| Crystal | Space group | Case | Functional | Remark | Result | observed |
|---|---|---|---|---|---|---|
| Sc2YGa3N6 | Cm | - | PBE0+D3(BJ) | - | calculated band gap Eg 2.7 eV | - |
| B2 AlNi | Pm-3m | - | optB88-vdW | - | electronic DOS in a window of about ±0.2 eV centered on the Fermi energy 0.414 states/eV per atom; ⟨vF⟩ 7.444 10⁵ m/s | - |
| rock-salt LaO | Fm-3m | - | r²SCAN+D3(BJ) | - | V/N 17 Å³/atom | - |
| GaB3P4 | P-43m | - | PET-OMAD-S (machine-learned potential) | - | polycrystalline shear modulus in the Voigt-Reuss-Hill approximation 94.85 GPa; VRH Young's modulus 230.9 GPa; elastic tensor component C11 234.2 GPa; elastic tensor component C12 86.99 GPa; elastic tensor component C44 112.4 GPa; Poisson's ratio from the Hill-averaged bulk and shear moduli 0.217 | - |
| La2O2Sb2Se3S | - | 2D slab | LDA | doubtful: the gap is so narrow that the bands may be crossed or inverted | calculated band gap Eg 0.0 eV | - |
| Ag3GaO3 | R32 | - | MACE-MPA-0 (machine-learned potential) | - | ΔEf -0.6 eV atom⁻¹ | - |
| GaAlB2N4 | Cm | +2.4% biaxial strain in the (001) plane | PBEsol | - | V/N 9 Å³/atom | - |
| CrNbO4 | Cmmm | - | PBE | - | V/N 11 Å³/atom | - |
| Na2BiAsSnS6 | P3 | - | LDA | - | electron effective mass 0.47 m_0 | - |
| Mo5Si3 | P6_3/mcm | - | r2SCAN | - | electronic DOS in a window of about ±0.4 eV centered on the Fermi energy 0.777 states/eV per atom | - |
| CdZrO3 | R3c | +0.5% biaxial strain in the (10-10) plane | PBEsol | - | electron effective mass 0.41 m_0 | - |
| hexagonal Gd2O3 | - | -1% biaxial strain in the (0001) plane | PBEsol | - | net magnetic moment μ 2.8 μB per atom | - |
| ZnIn2Se4 | I-4 | - | PBE | - | V/N 28 Å³/atom | volume 26.60 Å³/atom (diffraction) |
| BaFe2TiO6 | R3 | - | revPBE | - | calculated Eg (direct) 0.861 eV | - |
| K3GaTe3 | P2_1/c | - | PBE | - | mean first-shell distance ⟨R⟩ for the Te site 2.679 Å | - |
| LiAg2SbI6 | P4/m | - | PBE | doubtful: the gap is so narrow that the bands may be inverted | directionally averaged hole effective mass (harmonic mean) 0.050 m_0 | - |
| BaAl2B2O7 | R32 | +1.5% biaxial strain in the (0001) plane | PBEsol | doubtful | directionally averaged hole effective mass (harmonic mean) 4.137 m_0 | - |
| LaTe3 | Cmcm | +2% uniaxial strain along [010] | PBE+D3(BJ) | - | maximum distance from Te to its first-shell neighbors 3.408 Å; average strain perpendicular to the loading direction -0.165 % | - |
| α-Ti3C2Si | - | +1.5% biaxial strain in the (11-20) plane, other dimensions held | PBE | - | calculated band gap Eg 0.0 eV | unstrained Ti3C2Si (P63/mmc): band gap 0 eV (a metal, no gap) |
| CaSrSn2O6 | I-42m | - | PBE | - | electron effective mass 0.29 m_0 | - |
| W | Im-3m | - | r2SCAN | - | incompressibility 332 GPa | bulk modulus 323.2 GPa (bcc) |
| NaCuMgTe2 | P-4m2 | - | PET-OMat-S (machine-learned potential) | - | minimum optical phonon frequency ω_min at the Γ point (imaginary modes negative) 35.92 cm-1 | - |
| SrPbTi2O6 | P4/mmm | -3% uniaxial strain along [001] | WC | doubtful | electron effective mass 0.61 m_0 | - |
| Sr3ZrRuO7 | I4mm | - | r2SCAN | - | ΔEf -2.8 eV atom⁻¹ | - |